Calculated properties

orthorhombic NiOBr [No. 59], in the TiOBr lattice; r²SCAN; net magnetization 0.33 μ_B/atom
trigonal Co3Ti2Si [No. 164]; LDA; net magnetization 0.16 μ_B/atom
monoclinic RhCuF6 [No. 8]; HSE06; net magnetization 0.25 μ_B/atom
NpO2F2 [R-3m]; BEEF-vdW; net magnetization 0.20 μ_B/atom
Ca3CoNb2O9 [P-3m1]; GGA-PBEsol; net magnetization 0.20 μ_B/atom
Mn4GaC2As [P-6m2], at 4.5 GPa; r²SCAN; net magnetization 1.11 μ_B/atom
monoclinic CoCu7 [No. 10], in the AgCu7 lattice; r²SCAN; net magnetization 0.23 μ_B/atom
tetragonal Mn2Fe3Pt2Ni3 [No. 123]; r²SCAN (remark: doubtful); net magnetization 0.54 μ_B/atom
monoclinic MoPt2Se6 [No. 12]; LDA; net magnetization 0.16 μ_B/atom
tetragonal SrMgCoGa2 [No. 123], ↑↓↑↓ spin stacking of (110) planes; r²SCAN; net magnetization 0.00 μ_B/atom
FeCo3Ni3 [R3m]; BEEF-vdW; net magnetization 1.33 μ_B/atom
VIn2AlO6 [R3]; r²SCAN; net magnetization 0.20 μ_B/atom
monoclinic Ir2Co8NiRh [No. 5]; r²SCAN; net magnetization 1.45 μ_B/atom
rhombohedral CuCo4NiGa2 [No. 166]; GGA-PBEsol; net magnetization 0.42 μ_B/atom
tetragonal UPS [No. 129]; r²SCAN; net magnetization 0.83 μ_B/atom; vs experimental value: saturation moment per atom = 0.3467 μB (5 K, spontaneous moment from easy-axis magnetisation)
trigonal Ba3Ta2CrO9 [No. 164]; r²SCAN+rVV10; net magnetization 0.13 μ_B/atom
tetragonal MnNiSn4 [No. 123]; WC (remark: not the ground state); net magnetization 0.57 μ_B/atom
FeGaO4 [I41md]; HSE12s; net magnetization 0.00 μ_B/atom
tetragonal Mn2NiIn3 [No. 123], +2% isotropic strain within the (110) plane; r²SCAN; net magnetization 1.15 μ_B/atom
trigonal Na3CrBr6 [No. 163], in the Na3CrCl6 lattice; r²SCAN; net magnetization 0.30 μ_B/atom
Mn6S3SeTe2 [Cm], on the lattice of Zn6S3SeTe2; r²SCAN (remark: doubtful: the cells may differ in a second way, such as a distortion that only some of them made, so their differences needn't come from the stated change); net magnetization 2.26 μ_B/atom
tetragonal Co2Ag [No. 139]; LDA; net magnetization 1.07 μ_B/atom
wolframite-type MnMoO4, in the MgMoO4 lattice; GGA-PBEsol; net magnetization 0.83 μ_B/atom
orthorhombic LuVAsO [No. 51]; GGA-PBEsol; net magnetization 0.00 μ_B/atom